First-principles data

Q: What does PET-MAD-S 1.6 (machine-learned potential) give for CdS (space group P63mc) (on the lattice of CdSe)?
A: The bulk modulus B is 31 GPa.
In the lab, unstrained CdS (P63mc) shows a bulk modulus of 62 GPa.

Task: estimate the GFN1-xTB (tight binding) result for In4As3P (space group P-43m).
Answer: bulk modulus B 56 GPa

Task: estimate the DFT-PBE result for AgLiCl2 (space group P4/mmm, No. 123).
Answer: bulk modulus B 37 GPa

Task: estimate the AM05 result for Ag.
Answer: bulk modulus B 110 GPa
As measured, Ag (Fm-3m) has a bulk modulus of 103.6 GPa (fcc, 298 K).

Task: estimate the PET-OMAD-S (machine-learned potential) result for Zn3SeTe2 (space group P-3m1, No. 164).
Answer: bulk modulus B 65 GPa

Q: What does DFT (LDA) give for AuCu3-type Pd3La?
A: The bulk modulus B is 145 GPa.

Q: What does PET-MAD-S 1.6 (machine-learned potential) give for Ru2TiWO8 (space group P2/m, No. 10)?
A: The bulk modulus B is 222 GPa.

Task: estimate the r²SCAN+SOC result for rock-salt InSb.
Answer: bulk modulus B 54 GPa
As measured, InSb (zincblende, F-43m) has a bulk modulus of 46.5 GPa (ultrasonic).

Q: What does PET-OMat-S (machine-learned potential) give for CdPdMn2Sb2 (space group R3m, No. 160) (remark: not the ground state)?
A: The bulk modulus B is 63 GPa.

Task: estimate the DFT-PBEsol result for InTe (space group Pnnm, No. 58).
Answer: bulk modulus B 31 GPa
Experimentally, InTe (I4/mcm) has a bulk modulus of 28.7 GPa (high-pressure diffraction).

Q: What does SevenNet-l3i5 (machine-learned potential) give for NiTiHfSi2 (space group I-4m2, No. 119)?
A: The bulk modulus B is 138 GPa.

Q: What does Stillinger-Weber (force field) give for ZnSe?
A: The bulk modulus B is 63 GPa.
In experiments on it, the bulk modulus is 62.4 GPa.

Task: estimate the DFT-PBEsol result for Al2AsSb (space group P-4m2, No. 115).
Answer: bulk modulus B 62 GPa

Task: estimate the GFN1-xTB (tight binding) result for PtCo3Si4 (space group R3, No. 146).
Answer: bulk modulus B 146 GPa

Task: estimate the PET-MAD-S 1.6 (machine-learned potential) result for TaWGe2Si2 (space group P4mm, No. 99).
Answer: bulk modulus B 167 GPa

Task: estimate the PET-OMat-S (machine-learned potential) result for Cr (space group Im-3m).
Answer: bulk modulus B 204 GPa
Experiment gives it a bulk modulus of 160.3 GPa (293 K).

Q: What does DFT-PBE give for GaInAs2 (space group P3m1, No. 156)?
A: The bulk modulus B is 50 GPa.

Task: estimate the MACE-MPA-0 (machine-learned potential) result for Y2ScN3 (space group P-3m1, No. 164) (keeping the GdY2N3 lattice).
Answer: bulk modulus B 108 GPa

Q: What does MACE-MPA-0+D3(BJ) (machine-learned potential) give for Sr2ZrPbO6 (space group P4/mmm)?
A: The bulk modulus B is 137 GPa.

Task: estimate the PET-OMat-S (machine-learned potential) result for HgCdSn2Te4 (space group Cm, No. 8).
Answer: bulk modulus B 16 GPa

Q: What does SevenNet-l3i5 (machine-learned potential) give for CoCuAg2 (space group P4/mmm)?
A: The bulk modulus B is 141 GPa.

Q: What does WC give for GaB3P4 (space group P-43m, No. 215)?
A: The bulk modulus B is 139 GPa.

Q: What does PET-OMat-S+D3(BJ) (machine-learned potential) give for t-Se?
A: The bulk modulus B is 25 GPa.
As measured, it has a bulk modulus of 7.9 GPa (hexagonal, piston displacement).

Q: What does DFT-PBEsol give for ZnSrO2 (space group P4/mmm, No. 123)?
A: The bulk modulus B is 116 GPa.